DFT results

According to MACE-MPA-0 (machine-learned potential), CoAg (No. 166) (+1.5% axial strain in the [0001] direction) has an energy relative to the unstrained cell of 1.624 meV/atom and a uniaxial stress, positive in tension of 2.369 GPa.

According to PBE, TiMnO4 (No. 65) has a largest spin moment on one atom of 2.437 μB.

When unstrained CuAlO2 (R-3m) is measured, the volume is 10.04 Å³/atom (diffraction). At the WC level, delafossite CuAlO2 (R-3m) (+0.8% biaxial strain in the (0001) plane) shows a volume of 10.1 Å³ per atom.

At the PET-MAD-S 1.6 (machine-learned potential) level, Ta2NbC3 (P-6m2) (-2% uniaxial strain along [0001]) shows a volume of 12.8 Å³ per atom.

According to PBEsol, Sn2Si3 (No. 8) ((001)-plane biaxial strain: +1%) has a lowest optical phonon at the zone centre (negative if imaginary) of 59.98 cm⁻¹.

At the RPBE level, BaCaPb2O6 (No. 123) (keeping the BaCaHf2O6 lattice) shows a computed band gap of 0.00 eV.

At the rigid-ion Morse (force field) level, MgZnO2 (No. 25) (atomic ordering with Pmm2 symmetry) shows a volume of 11.9 Å³ per atom.

According to r2SCAN, Hf3Al3C5 (No. 194) ((10-10)-plane biaxial strain: -1%) has a volume of 11.6 Å³ per atom.